Calculated properties

Measurements on Ni (Fm-3m) find a C12 of 147.3 GPa (fcc), a C44 of 124 GPa (298 K), an ordered moment of 0.6 μB (for Ni, reduced to saturation at 0 K), a Poisson's ratio of 0.3 (fcc, 298 K), a longitudinal speed of sound of 5.63 km/s (from measured elastic properties) and a transverse speed of sound of 3080 m/s (fcc). At the PBEsol level, fcc nickel shows an elastic constant C12 of 183.4 GPa, an elastic constant C44 of 147.3 GPa, a largest spin moment on one atom of 0.605 μB, a Poisson's ratio (Hill average) of 0.297, a longitudinal speed of sound in a polycrystal of 6.277 km/s and a transverse speed of sound in a polycrystal of 3.373 km/s.